Cs2TiCl6 (Fm-3m)
functional: GGA-PBEsol
calculated E$_g$ (direct): 2.248 eV

tetragonal CaPbNb$_2$O$_6$ (P4/mmm)
functional: SevenNet-l3i5 (machine-learned potential)
VRH shear modulus G: 59.75 GPa
E$_{Hill}$: 159.7 GPa
c$_{11}$: 329.7 GPa
c$_{12}$: 84.60 GPa
c$_{13}$: 79.69 GPa
c$_{33}$: 315.1 GPa

orthorhombic Cd$_4$HgSe$_2$Te$_3$ (Imm2)
functional: GGA-PBEsol
volume: 31.8 Å3/atom

BaSrZr2O6 (P4/mmm)
functional: GGA-PBE
calculated energy band gap: 3.29 eV

monoclinic SnSi$_3$O$_8$ (C2), lattice parameters set to GeSi$_3$O$_8$ values
functional: HSE03
calculated energy band gap: 5.00 eV

argutite (GeO$_2$), +0.8% biaxial strain parallel to (001)
functional: rigid-ion Morse (force field)
remark: without LO-TO splitting
top zone-centre optical mode: 958 cm-1
experiment: unstrained GeO2 (rutile, P42/mnm): highest zone-centre phonon 870 cm⁻¹ (B2g Raman)

hexagonal HfTaN$_2$ (P$\bar{6}$m2), +0.5% strain applied along the [0001] axis
functional: GGA-PBE
density of states within about 0.2 eV of the Fermi energy: 0.316 states/eV per atom
average v$_F$: 4.958 10⁵ m/s
energy difference ΔE with respect to the unstrained lattice: 0.378 meV atom⁻¹
axial stress under uniaxial loading (tensile positive): 2.632 GPa

monoclinic TaMo$_3$S$_5$Te$_3$ (Pm), +2.4% strain applied along the [100] axis
functional: r2SCAN+D3(BJ)
longest S bond length in the first coordination shell: 2.479 Å

rhombohedral Ba$_2$Hf$_7$S$_{16}$ (R$\bar{3}$)
functional: GGA-PBEsol
ρ: 6.124 g/cm3
nearest-neighbor distance averaged over all atoms: 2.567 Å
cell length a: 7.816 Å
length of lattice vector c: 31.32 Å
average distance from the S site to its first coordination shell: 2.844 Å

L12 ScPd$_3$
functional: r²SCAN
volume: 15.8 Å3/atom
experiment: volume 15.79 Å³/atom (diffraction)

rocksalt GeS (Fm$\bar{3}$m)
functional: GGA-PBE
remark: doubtful: it includes the strain energy of another functional's geometry
relative energy E$_{rel}$ (reference: Pnma structure): 25.28 meV atom⁻¹

Hf2Zr3S10 (C2/m)
functional: GGA-PBE
mean S-site bond distance (CN = 4): 2.710 Å